{"compound": "cubic perovskite SrWO3", "method": "r2SCAN", "charge-current spin polarization Pj (majority spin positive) [%]": 0.0, "ħω_p (minimum over directions) [eV]": 3.68, "max. eigenvalue of the ωp tensor [eV]": 3.68, "resistivity scaling figure of merit ρ0 × λ [10⁻¹⁶ Ω m²]": 19.6, "ρλ along the best axis [10⁻¹⁶ Ω m²]": 19.6, "worst-axis ρλ product [10⁻¹⁶ Ω m²]": 19.6}
{"compound": "Ba3PbCl8", "space_group": "Pm-3m", "method": "r²SCAN+rVV10", "highest Γ-point phonon frequency without LO–TO splitting [1/cm]": 201, "position of the strongest Raman peak between 120 and 400 cm⁻¹ [1/cm]": 175, "differential Raman cross-section per unit volume of the most intense peak between 120 and 400 cm⁻¹ [10⁻⁹ per cm and steradian]": 245.5, "total Raman dS/dΩ (non-LO modes, 120–400 cm⁻¹) [10⁻⁹ per cm and steradian]": 266.9, "Raman area ratio A_peak/A_total (strongest peak within 120–400 cm⁻¹ over full spectrum) [%]": 78}
{"compound": "rhombohedral ZnIn2S4", "space_group": "R3m, no. 160", "lab value": "band gap 2.86 eV (300 K, direct, allowed, optical)", "method": "HSE06", "calculated bandgap [eV]": 1.04}
{"compound": "anhydrite (CaSO4)", "lab value": "density 2.963 g/cm³ (anhydrite, 299 K)", "method": "PBEsol", "calculated density [g/cm^3]": 2.98}
{"compound": "Li2PdSb", "space_group": "F-43m", "method": "r2SCAN", "smallest eigenvalue of the plasma frequency tensor [eV]": 6.01, "solar absorption efficiency of a flat surface [%]": 36, "Q_LSP (−ε′/ε″) at 250 nm": 0.35, "R(250 nm) [%]": 47, "daylight transmittance at a film thickness of 10 nm [%]": 88, "ΔR between polarizations at 250 nm [points]": 0}
{"compound": "tetragonal V2O5", "space_group": "P4, no. 75", "system": "without spin polarization", "lab value": "V2O5 (Pmmn): volume 12.80 Å³/atom (292 K, diffraction)", "method": "r2SCAN", "V/N [Å³ per atom]": 12.8}
{"compound": "hexagonal YCuAl", "space_group": "P-62m, no. 189", "method": "r2SCAN", "V/N [Å³ per atom]": 19.0}
{"compound": "Sr3SnSeS3", "space_group": "Cm", "method": "a calculation of effective masses (r²SCAN on HSE06's structure, without spin-orbit coupling)", "hole effective mass in the lightest direction [m0]": 0.10, "largest principal effective mass of holes [m0]": 0.29, "separation ΔE between the top valence band and the next lower band at the hole band edge [eV]": 2.46, "smallest vertical gap to the next band up among states near the conduction band edge [eV]": 0.14, "closest approach in energy of the top valence band to the next lower band around the VBM [eV]": 2.37, "energy of the lowest opposite-spin conduction state above the conduction band minimum [eV]": 0.00}
{"compound": "tetragonal LiSrAuSnP", "space_group": "P4/nmm, no. 129", "system": "pair: Au Li", "method": "a learned potential, in random cells that it relaxed and DFT didn't", "MLIP ordering energy [meV per atom]": 91}
{"compound": "orthorhombic AcRu2In2B", "space_group": "Cmcm, no. 63", "method": "r2SCAN", "net magnetization [μB per atom]": 0.00}
{"compound": "monoclinic KBOF2", "space_group": "P21/c, no. 14", "method": "r²SCAN, of the electrons alone, at long wavelengths", "n_max − n_min": 0.010, "real part of the refractive index": 1.424}
{"compound": "monoclinic KNa2Li2Bi4", "space_group": "Cm, no. 8", "method": "r²SCAN+rVV10", "V/N [Å³ per atom]": 29.8}
{"compound": "orthorhombic K2Mg3SiAs4", "space_group": "C222, no. 21", "method": "r²SCAN+rVV10", "net magnetization [μB per atom]": 0.00}
{"compound": "orthorhombic Ag2TaVO6", "space_group": "Pmc21, no. 26", "method": "r2SCAN", "E_f [eV per atom]": -2.00}
{"compound": "rhombohedral YInO3", "space_group": "R3c, no. 161", "method": "r²SCAN, of the electrons alone, at long wavelengths", "real part of the refractive index": 2.027, "n_max − n_min": 0.049}
{"compound": "β-BiI", "space_group": "C2/m, no. 12", "lab value": "formation enthalpy -13.33 kcal/mol (298 K)", "method": "r²SCAN+rVV10", "E_f [eV per atom]": -0.33}
{"compound": "SrMgCdP2", "space_group": "P3m1", "method": "r²SCAN+rVV10", "V/N [Å³ per atom]": 23.3}
{"compound": "MgPd2Sn2", "space_group": "P-4m2", "method": "r2SCAN", "solar absorption efficiency of a flat surface [%]": 20, "Q_LSP (−ε′/ε″) at 555 nm": 2.49, "R(555 nm) [%]": 84, "daylight transmittance at a film thickness of 10 nm [%]": 46, "ΔR between polarizations at 555 nm [points]": 4}
{"compound": "cubic K2GeBr6", "space_group": "Fm-3m, no. 225", "method": "HSE06", "calculated smallest direct band-gap energy Eg,dir [eV]": 1.63}
{"compound": "orthorhombic ordered In0.2Ga0.8As0.2P0.8", "space_group": "Imm2, no. 44", "method": "HSE06", "calculated smallest direct band-gap energy Eg,dir [eV]": 1.74, "calculated density [g/cm^3]": 4.50}
{"compound": "monoclinic RbNH2SO3", "space_group": "Cm, no. 8", "method": "r2SCAN", "calculated density [g/cm^3]": 2.55, "energy above the lowest-energy combination of other phases [meV per atom]": 110, "cohesive energy per atom [eV per atom]": 3.91}
{"compound": "orthorhombic Cd2BeO3", "space_group": "Cmc21, no. 36", "method": "r2SCAN", "electron effective mass [m0]": 0.27}
{"compound": "monoclinic SrCu2Sn2", "space_group": "C2/m, no. 12", "method": "r2SCAN", "V/N [Å³ per atom]": 22.3}
{"compound": "hexagonal Os3Be", "space_group": "P63/mmc, no. 194", "method": "r2SCAN", "net magnetization [μB per atom]": 0.00}
{"compound": "chalcopyrite CdGeP2", "space_group": "I-42d, no. 122", "method": "r²SCAN with independent particles and r²SCAN's gap, where absorption reaches 1 per μm", "photon energy at which the absorption coefficient reaches 1 μm⁻¹ [eV]": 1.49}
{"compound": "tetragonal CaMgSb", "space_group": "I4/mmm, no. 139", "method": "HSE06", "calculated bandgap [eV]": 0.00}
{"compound": "NaLiV2O6", "space_group": "C2/c", "method": "r2SCAN", "E_f [eV per atom]": -2.52}
{"compound": "orthorhombic SrCaTl", "space_group": "Pnma, no. 62", "method": "PBEsol", "E_f [eV per atom]": -0.38}
{"compound": "YCuTe2", "space_group": "P63mc", "method": "HSE06", "calculated smallest direct band-gap energy Eg,dir [eV]": 2.04, "calculated density [g/cm^3]": 5.91, "energy above the lowest-energy combination of other phases [meV per atom]": 23}
{"compound": "CaB2S4", "space_group": "I-4", "method": "HSE06", "calculated bandgap [eV]": 4.43}
{"compound": "cubic MgCuIn", "space_group": "F-43m, no. 216", "method": "r2SCAN", "transparency bandwidth above the lowest plasmon energy [eV]": 0.00, "hyperbolic window width ΔE [eV]": 0.00, "chroma C*": 29, "L*": 87, "a* value": 14, "CIE 1976 colour parameter b*": 25}
{"compound": "monoclinic Sn2(SO4)F2", "space_group": "C2/c, no. 15", "method": "r²SCAN+rVV10", "net magnetization [μB per atom]": 0.00}